Computed values

With a calculation of effective masses (r2SCAN on HSE06's structure, without spin-orbit coupling), we obtain for tetragonal ordered Ge0.5Si0.5O2 (I-4) a mean hole mass of 13.20 mₑ, a density-of-states mass of the electrons of 0.54 mₑ, an electron mass in the lightest direction of 0.53 mₑ, an electron mass in the heaviest direction of 0.56 mₑ, an electrons' distance to the next band at their edge of 3.95 eV and a density-of-states mass of the holes of 23.98 mₑ. Calculations on BiCl (C2/m) with r2SCAN+D4 yield a formation energy of -0.77 eV per atom. Experimentally, BiCl (phase not stated) has a formation enthalpy of -131 kJ/mol (298 K). Calculations on rhombohedral potassium hexafluoroarsenate(V) (R-3) with a learned potential, harmonic, on a structure that the potential relaxed and DFT didn't yield a lowest optical phonon at Γ (negative if imaginary) by a learned potential of 60 cm⁻¹, a highest phonon at Γ without the LO shift by a learned potential of 721 cm⁻¹, a lowest phonon among the waves that double the cell (negative if imaginary) by a learned potential of -22 cm⁻¹, a most imaginary phonon (negative, or 0 if there is none) by a learned potential of -22 cm⁻¹ and a top of the phonon spectrum by a learned potential of 774 cm⁻¹. With r²SCAN, we obtain for tetragonal YPd2Be2 (I4/mmm) a formation energy of -0.60 eV per atom. Calculations on tetragonal LiCoSi (P4/nmm) with PBEsol with the coupling to phonons yield a Sommerfeld coefficient γ of 2.15 mJ/(mol K²). Calculations on rhombohedral TlBS2 (R-3m) with r2SCAN+rVV10 yield a volume of 20.5 Å³ per atom. In the lab, it shows a volume of 20.49 Å³/atom (diffraction). With r²SCAN, we obtain for Rh2ZnGe (Fm-3m) a volume of 13.5 Å³ per atom. With r²SCAN, we obtain for LiCaCl3 (C2/c) a theoretical band gap of 5.95 eV. With PBE, we obtain for tetragonal BaGa2Si2 (I4/mmm) a density of 5.04 g/cm³, an energy above competing phases of 80 meV/atom, a cohesive energy of 3.51 eV/atom and a states at Fermi level of 0.39 per eV per atom. With optB86b-vdW, we obtain for hexagonal AuSiP (P63mc) a net magnetic moment of 0.00 μB per atom. Calculations on α-quartz silicon(IV) oxide with r²SCAN yield a static dielectric constant of 4.5. In experiments on it, the static permittivity is 4.52 (quartz). With HSE06, we obtain for cubic HgScF3 (Pm-3m) a theoretical band gap of 2.35 eV. With HSE06, we obtain for cubic K2MgV4O12 (P213) a theoretical band gap of 3.25 eV. Calculations on Cs2SbP (P212121) with r2SCAN+rVV10 yield a field gradient Vzz at Sb of -44.22 10²¹ V/m², an asymmetry η of the gradient at Sb of 0.47 and a frequency of ¹²¹Sb's highest NQR line of 167.5 MHz. With r²SCAN, we obtain for rock-salt LiBr (Fm-3m) a bulk modulus of 28 GPa. When it is measured, the bulk modulus is 23.8 GPa. With r²SCAN, we obtain for rhombohedral CoMnN2 (R-3m) a largest atomic moment of 3.09 μB, a magnetisation of 0.00 T and a size of the spin polarisation at Fermi level of 0.0 %. With r²SCAN, we obtain for trigonal Ti3Mo2Cd (P-3m1) a volume of 16.4 Å³ per atom. With r2SCAN+rVV10, we obtain for cubic Cs2LiCrCl6 (Fm-3m) a density of 3.56 g/cm³, an energy above competing phases of 30 meV/atom and a cohesive energy of 3.54 eV/atom. With HSE06, we obtain for tetragonal KMgAs (P4/nmm) a theoretical band gap of 1.93 eV. Calculations on tetragonal KRh2Ge2 (I4/mmm) with PBEsol yield a formation energy of -0.44 eV per atom. Calculations on cubic WTcSb (F-43m) with r2SCAN, fully quasi-harmonic yield a mean linear thermal expansion at 300 K in the full quasi-harmonic approximation by r2SCAN of 5.8 10⁻⁶/K. With r²SCAN, we obtain for KCl3·2H2O (P-1) a formation energy of -1.07 eV per atom. With r²SCAN, we obtain for tetragonal barium squarate (I41/a) a net magnetic moment of 0.00 μB per atom. Calculations on orthorhombic AgHgGaTe3 (C2221) with HSE06+D3 yield a net magnetic moment of 0.00 μB per atom. Calculations on cubic YMgOsH6 (F-43m) with r²SCAN yield a highest vibration at Γ, without the longitudinal shift of 1844 cm⁻¹, a lowest optical vibration of 131 cm⁻¹ and a frequency of H in step with its own copies of 1066 cm⁻¹. With r²SCAN, we obtain for orthorhombic NaBeN (Cmce) a volume of 10.8 Å³ per atom. Calculations on CsIn4AlTe8 (C2/m) with r2SCAN+rVV10 yield a density of 5.76 g/cm³ and a cohesive energy of 3.06 eV/atom. With PBEsol, Reuss's bound at 300 K, we obtain for rhombohedral Li2PrIBr2 (R3m) a Reuss bulk modulus at 300 K by PBEsol of 31 GPa. With DD-r2SCANH with spin-orbit coupling, we obtain for trigonal LaThTaO6 (P321) an excess of the least direct gap over the band gap by DD-r2SCANH of 0.03 eV. Calculations on hexagonal BaCu (P63/mmc) with r²SCAN yield a share of sunlight that a flat surface absorbs of 42 %, a plasmonic quality −ε1/ε2 at 555 nm of 0.76, a reflectance at 555 nm of 54 %, a transmittance of daylight through a film 10 nm thick of 52 %, a contrast of the reflectance between polarisations at 555 nm of 14 points and a ratio of the second-greatest to the greatest of the three principal plasma energies of 1. With HSE06, we obtain for monoclinic Cs3InF6 (P21/c) a theoretical band gap of 7.42 eV. With PBE, we obtain for cubic Sc3PbN (Pm-3m) a volume of 18.1 Å³ per atom.